{"formula": "Pd₄P", "sg": "#88", "expt.": "Pd4P (amorphous): density = 10.22 g/cm³", "xc": "DFT (r2SCAN)", "length of lattice vector a [Å]": 5.144, "c-axis lattice parameter [Å]": 11.20, "density ρ [g cm⁻³]": 10.23, "average nearest-neighbor distance ⟨dNN⟩ [Å]": 2.329, "min. internuclear distance [Å]": 2.329}
{"formula": "Zr₄Co₇Ge₆", "sg": "#229", "case": "substitutional Fe impurity at the Ge site, 1 of 12 replaced", "xc": "DFT (r2SCAN)", "length of lattice vector a [Å]": 7.873, "avg. dopant–NN distance (5 neighbors) [Å]": 2.430, "change in cell volume per atom [%]": 1.813}
{"formula": "ZrPdCuIn", "sg": "#216", "xc": "DFT (r2SCAN)", "length of lattice vector a [Å]": 6.497, "density ρ [g cm⁻³]": 9.106, "average nearest-neighbor distance ⟨dNN⟩ [Å]": 2.813, "average nearest-neighbor distance around Zr (CN = 8) [Å]": 2.813}
{"formula": "NaYPO₄F", "sg": "#12", "case": "substitutional Ca impurity at the Y site, 1 of 4 replaced", "xc": "DFT (r2SCAN)", "length of lattice vector a [Å]": 9.010, "unit-cell parameter b [Å]": 6.971, "c-axis lattice parameter [Å]": 6.478, "avg. dopant–NN distance (8 neighbors) [Å]": 2.397, "change in cell volume per atom [%]": 1.607}
{"formula": "CrIrGa₂", "sg": "#225", "case": "substitutional Co impurity at the Ir site, 1 of 8 replaced", "xc": "DFT-PBEsol", "length of lattice vector a [Å]": 6.005, "avg. dopant–NN distance (8 neighbors) [Å]": 2.535, "change in cell volume per atom [%]": -1.065}
{"formula": "FeCo₅Pt₆", "sg": "#123", "case": "substitutional Mn impurity at the Co site (site 2 of 3), x_Mn = 10%", "xc": "DFT-PBEsol", "length of lattice vector a [Å]": 2.665, "c-axis lattice parameter [Å]": 22.14, "avg. dopant–NN distance (12 neighbors) [Å]": 2.664, "change in cell volume per atom [%]": 0.662}
{"formula": "RhTe₆Br₃", "sg": "#167", "expt.": "a = 14.619 Å (single crystal, 293 K, single-crystal X-ray diffraction)", "xc": "r²SCAN+D3(BJ)", "length of lattice vector a [Å]": 14.78, "c-axis lattice parameter [Å]": 9.817}
{"formula": "monoclinic lanthanum orthoniobate", "case": "substitutional Sr impurity at the La site, 1 of 4 replaced", "xc": "DFT (r2SCAN)", "length of lattice vector a [Å]": 7.674, "unit-cell parameter b [Å]": 11.60, "c-axis lattice parameter [Å]": 5.424, "avg. dopant–NN distance (8 neighbors) [Å]": 2.570, "change in cell volume per atom [%]": 2.131}
{"formula": "SnGe₈Si₃", "sg": "#1", "xc": "DFT (r2SCAN)", "length of lattice vector a [Å]": 4.023, "unit-cell parameter b [Å]": 6.973, "c-axis lattice parameter [Å]": 10.62}
{"formula": "AlSBr", "sg": "C2/m", "xc": "r²SCAN+D3(BJ)", "length of lattice vector a [Å]": 14.02, "unit-cell parameter b [Å]": 3.694, "c-axis lattice parameter [Å]": 6.678}
{"formula": "PbCdOCl₂", "sg": "#14", "xc": "hybrid DFT (HSE06)", "length of lattice vector a [Å]": 6.397, "unit-cell parameter b [Å]": 12.35, "c-axis lattice parameter [Å]": 6.002}
{"formula": "LaPt₄Ag", "sg": "#216", "case": "substitutional Pd impurity at the Pt site, 1 of 16 replaced", "xc": "DFT (r2SCAN)", "length of lattice vector a [Å]": 7.635, "avg. dopant–NN distance (6 neighbors) [Å]": 2.708, "change in cell volume per atom [%]": -0.082}
{"formula": "scandium sesquisulfide", "sg": "#70", "case": "substitutional Ta impurity at the Sc site (site 2 of 2), x_Ta = 12.5%", "xc": "DFT (r2SCAN)", "length of lattice vector a [Å]": 7.279, "unit-cell parameter b [Å]": 10.28, "c-axis lattice parameter [Å]": 22.04, "avg. dopant–NN distance (6 neighbors) [Å]": 2.495, "change in cell volume per atom [%]": -3.530}
{"formula": "Hf₄RhPd₃", "sg": "#6", "case": "substitutional Co impurity at the Pd site (site 2 of 3), 1 of 12 replaced", "xc": "DFT (r2SCAN)", "length of lattice vector a [Å]": 5.366, "unit-cell parameter b [Å]": 4.380, "c-axis lattice parameter [Å]": 6.166, "avg. dopant–NN distance (11 neighbors) [Å]": 2.829, "change in cell volume per atom [%]": -0.898}
{"formula": "Zr₃Ti₂S₁₀", "sg": "#2", "case": "substitutional Se impurity at the S site (site 2 of 5), 1 of 20 replaced", "xc": "r²SCAN+D3(BJ)", "length of lattice vector a [Å]": 3.584, "unit-cell parameter b [Å]": 6.852, "c-axis lattice parameter [Å]": 13.65, "avg. dopant–NN distance (3 neighbors) [Å]": 2.634, "change in cell volume per atom [%]": 0.816}
{"formula": "In₂NP", "sg": "#8", "xc": "DFT (r2SCAN)", "length of lattice vector a [Å]": 14.27, "unit-cell parameter b [Å]": 3.851, "c-axis lattice parameter [Å]": 9.168}